{"compound": "monoclinic C4H9NO4Se", "space_group": "Pc, No. 7", "system": "(001) biaxial strain, ε = +0.8%", "method": "DD-r²SCANH", "computed minimum direct energy gap [eV]": 7.367}
{"compound": "orthorhombic MoCr2Ge", "space_group": "Ama2, No. 40", "system": "under 3 GPa", "method": "SevenNet-0 (machine-learned potential)", "average volume per atom [A^3/atom]": 13.1}
{"compound": "tetragonal Cr8Co", "space_group": "I4/mmm, No. 139", "system": "uniaxially strained by -1.2% along [100]", "method": "DFT (PBEsol)", "average volume per atom [A^3/atom]": 11.0}
{"compound": "tetragonal Ni3Fe", "space_group": "I4/mmm, No. 139", "method": "OFR2", "net spin moment [μB/atom]": 1.17, "lab value": "Ni3Fe (Pm-3m): saturation moment per atom = 1.183 μB (magnetic induction)"}
{"compound": "orthorhombic Ta5Mo", "space_group": "Cmmm, No. 65", "method": "MACE-MPA-0 (machine-learned potential)", "isotropic shear modulus μ (Hill approximation) [GPa]": 51.93, "E_VRH [GPa]": 144.9, "ν (Hill average)": 0.395, "longitudinal sound speed in the polycrystalline material [km/s]": 4.375, "speed of sound (shear waves, polycrystal) [km/s]": 1.825, "elastic Debye temperature θ_D [K]": 235.6}
{"compound": "hexagonal MoIr7", "space_group": "P-6m2, No. 187", "system": "lattice parameters set to MoCo7 values", "method": "vdW-DF-C09", "computed electronic band gap [eV]": 0.00}
{"compound": "orthorhombic MgNbO3", "space_group": "Cmcm, No. 63", "method": "SevenNet-0 (machine-learned potential)", "average volume per atom [A^3/atom]": 15.9}
{"compound": "SrSnO3", "space_group": "Imma", "method": "PET-MAD-S 1.6 (machine-learned potential)", "average volume per atom [A^3/atom]": 13.3, "lab value": "SrSnO3 (Pnma): volume = 13.07 Å³/atom (diffraction)"}
{"compound": "AuAlSe2", "space_group": "I-42d", "method": "MACE-MPA-0 (machine-learned potential)", "lowest ω_opt(Γ) (< 0 if imaginary) [1/cm]": -27.73}
{"compound": "monoclinic C6H6N2OS2", "space_group": "P21, No. 4", "system": "under 1 GPa", "method": "r²SCAN+D3(BJ)", "average volume per atom [A^3/atom]": 10.5, "lab value": "C6H6N2OS2 (P21) at ambient pressure: volume = 11.79 Å³/atom (203 K, diffraction)"}
{"compound": "WAs2", "space_group": "C2/m", "system": "+2.4% biaxial strain in the (100) plane", "method": "DFT-LDA", "electronic DOS in a window of about ±0.2 eV centered on the Fermi energy [states/eV per atom]": 0.359, "energy relative to the unstrained structure [meV/atom]": 16.37, "average in-plane stress (tensile positive) [GPa]": 6.628}
{"compound": "monoclinic ZrTa2Mo2C5", "space_group": "C2/m, No. 12", "method": "PET-OMat-S (machine-learned potential)", "average volume per atom [A^3/atom]": 11.3}
{"compound": "trigonal TiMo3Se2Te6", "space_group": "P3m1, No. 156", "system": "(0001) biaxial strain, ε = -0.5%", "method": "r²SCAN+rVV10", "(0001) out-of-plane strain [%]": 0.264}
{"compound": "tetragonal Ba4CaO5", "space_group": "I4/m, No. 87", "method": "DFT (PBEsol)", "lowest ω_opt(Γ) (< 0 if imaginary) [1/cm]": -139.6, "direction-averaged optical dielectric constant": 4.279, "mean long-wavelength refractive index": 2.069, "birefringence n_∥ − n_⊥ relative to the optic axis": 0.004}
{"compound": "rhombohedral manganese metagermanate", "space_group": "R32, No. 155", "method": "DFT (PBEsol)", "remark": "not the ground state", "net spin moment [μB/atom]": 0.99}
{"compound": "HfTiCl6", "space_group": "Fm-3m", "method": "sX-LDA", "net spin moment [μB/atom]": 0.25}
{"compound": "tetragonal Pt2CoAl4", "space_group": "P4/mmm, No. 123", "method": "r2SCAN meta-GGA", "ΔE_f [eV per atom]": -0.91}
{"compound": "tetragonal LaFeSi", "space_group": "P4/nmm, No. 129", "system": "(100) biaxial strain, ε = +1.5%", "method": "r2SCAN meta-GGA", "average volume per atom [A^3/atom]": 20.5}
{"compound": "Ti3Cu2In3", "space_group": "P-62m", "method": "DFT-LDA", "remark": "doubtful: it includes the strain energy of another functional's geometry", "ΔE_f [eV per atom]": -0.20}
{"compound": "Ba2AgIn7", "space_group": "P-4m2", "method": "r2SCAN meta-GGA", "average volume per atom [A^3/atom]": 29.3}
{"compound": "orthorhombic Ti3Mo13", "space_group": "Amm2, No. 38", "method": "DFT-LDA", "electronic DOS in a window of about ±0.4 eV centered on the Fermi energy [states/eV per atom]": 0.661}
{"compound": "tetragonal Sr3Sc2O6", "space_group": "I4/mmm, No. 139", "method": "DFT (PBEsol)", "ε_s": 29.3}
{"compound": "monoclinic silver nickel oxide", "space_group": "C2/c, No. 15", "method": "PBEsol+DMFT", "largest long-lived d-shell local moment in the paramagnetic state [μB]": 1.173, "largest instantaneous d-shell moment m_inst [μB]": 1.547, "quasiparticle mass enhancement": 4.574}
{"compound": "monoclinic C16H8Br8GaS4Se8", "space_group": "C2/c, No. 15", "system": "uniaxially strained by +1% along [001]", "method": "rVV10", "electronic DOS in a window of about ±0.4 eV centered on the Fermi energy [states/eV per atom]": 0.073}